[r2SCAN] Sc2Te3 in C2/m, monoclinic, (010) surface plane, 18.2 Å film: E_vac − E_CBM = 4.5 eV
[rVV10] CdHg2STe2 in Cmc2_1, orthorhombic, (100) surface plane, 13.3 Å film: calculated minimum direct band gap = 0.683 eV
[GAM] GaAl4N5 in Immm, orthorhombic: effective mass of electrons = 0.51 mₑ
[LDA] Pt5Cu3 in R-3m, rhombohedral: N(E) within ~0.4 eV of EF = 0.770 states/eV per atom
[HSE06] Mg2PtPd3 in Cmmm, orthorhombic, (100) surface plane, 6.0 Å film: N(E) within ~0.2 eV of EF = 0.329 states/eV per atom
[PBEsol] ScZrRuGa in P4mm, tetragonal, (110) surface plane, 11.5 Å film: work function = 4.2 eV
[HSE06] YScMn2CSi2 in Cm, monoclinic, (010) surface plane, 3.7 Å film: work function = 3.4 eV
[HSE06] chalcopyrite CdSiAs2 in I-42d, tetragonal, nickel substituting for silicon, 1 in 10 (remark: doubtful: the run may have ended in a false, metastable or unconverged electronic or spin state): calculated widest DOS gap near the Fermi level EF = 0.744 eV, calculated energy gap between occupied and unoccupied states = 0.000 eV [experimental value: undoped CdSiAs2 (I-42d): band gap 1.55 eV]
[r2SCAN] ZnSiPAs in I2_12_12_1, orthorhombic, bismuth substituting for phosphorus, 1 in 8: unit cell dimension a = 5.538 Å, lattice parameter b = 5.561 Å, unit-cell edge length c = 10.79 Å, mean distance between the dopant and its 4 nearest neighbours = 2.602 Å, relative change in volume per atom = 3.053 %
[PBEsol] W5Ag2 in C2/m, monoclinic, (110) surface plane, 13.1 Å film: work function = 4.7 eV
[r²SCAN+SOC] Ca2Pd3Sb2 in C2/m, monoclinic, (100) surface plane, 5.0 Å film (remark: doubtful): N(E) within ~0.2 eV of EF = 0.631 states/eV per atom
[BLYP] CaMg14Hf in P-6m2, hexagonal, neutral magnesium-site vacancy (next to 2 Hf and 10 Mg), 32-atom cell, from the pure elements (remark: doubtful: it includes the strain energy of another functional's geometry): formation energy = 1.1 eV